C16H28N2O2Zn (C2): theory against experiment

### Volume
| source | value | notes |
|---|---|---|
| expt. | 8.84 Å³/atom | 110 K, diffraction |
| rVV10 | 8.503 Å³/atom | calculated |
| r2SCAN+D3(BJ) | 8.489 Å³/atom | calculated |
| HSE06+D3 | 8.571 Å³/atom | calculated |
| r2SCAN+rVV10 | 8.439 Å³/atom | calculated |